DFT results

Al$_{7}$GaAs$_{4}$Sb$_{4}$ (space group Cm) by PET-MAD-S 1.6 (machine-learned potential) → bulk modulus 59 GPa
W2Ni (space group I4/mmm), (110) surface, 9.0 Å film by PBE → work function φ 4.93 eV
bcc Fe, (001) surface plane, 21.2 Å thick film by PBE → surface energy 2.55 J m-2; vs experiment: Fe (Im-3m): mean surface energy = 2.1 J/m² (generally measured just below the melting point)
TaZr$_{2}$HfS$_{8}$, Sc substituting for Zr (Sc$_{\mathrm{Zr}}$) (site 1 of 2) in a sheet, site fraction 1/4 by PBE (remark: doubtful: it includes the strain energy of another functional's geometry) → substitution energy -0.55 eV
ZnCdSe$_{2}$ (space group P$\bar{4}$m2) by PBE → V/N 26.6 Å3/atom
HfTiZrSe4Te2 (space group Cm) by rev-vdW-DF2 → calculated electronic band gap 0.00 eV
InSn$_{3}$ (space group Pm$\bar{3}$m), neutral Sn vacancy (V$_{\mathrm{Sn}}$), supercell size: 32 atoms by PBE (remark: doubtful) → electronic DOS in a window of about ±0.4 eV centered on the Fermi energy 0.539 states/eV per atom
Ti$_{2}$PbBaO$_{6}$ (space group Imm2) by r²SCAN+rVV10 → E$_{f}$ -3.05 eV per atom
zinc-blende CdSe, (110) surface plane, 4.4 Å thick film by PBEsol (remark: doubtful: it includes the strain energy of another functional's geometry) → surface energy 0.28 J m-2
HgZn$_{2}$Cd$_{2}$MgO$_{6}$ (space group Cm) by PBEsol → mass per unit volume 6.692 g/cc, mean nearest-neighbour distance 2.042 Å, unit-cell edge length a 12.35 Å, lattice parameter b 3.378 Å, c-axis lattice parameter 8.258 Å, lattice angle β of the conventional cell 102.9 deg
trigonal Te, (0001) surface plane, 4.0 Å thick film by MACE-MPA-0 (machine-learned potential) (remark: doubtful) → surface energy 0.32 J m-2
rock-salt NaF (space group Fm$\bar{3}$m), (001) surface plane, 13.9 Å thick film by PBEsol → electron affinity 1.02 eV
SnLiSc (space group F$\bar{4}$3m), Pb substituting for Li (Pb$_{\mathrm{Li}}$), site fraction 1/8 by SCAN → electronic DOS in a window of about ±0.4 eV centered on the Fermi energy 0.328 states/eV per atom
Bi$_{4}$Se$_{3}$Te$_{3}$ (space group Cm), Ge substituting for Bi (Ge$_{\mathrm{Bi}}$) (site 3 of 4), site fraction 1/12 by PBEsol+D3(BJ) (remark: doubtful: the moment doesn't fit the electron count, so bands are partly filled on this k-mesh) → total spin moment per cell 0.554 μB, max. atomic spin moment m$_{s}$ 0.054 μB
SnGeSTe (space group R3m) by r²SCAN+rVV10 → unit-cell edge length a 4.124 Å, c-axis lattice parameter 21.26 Å
theta-Al$_{2}$O$_{3}$ (space group C2/m) by HSE06 → calculated minimum direct energy gap 6.455 eV; vs experiment: Al2O3 (R-3c): band gap = 8.8 eV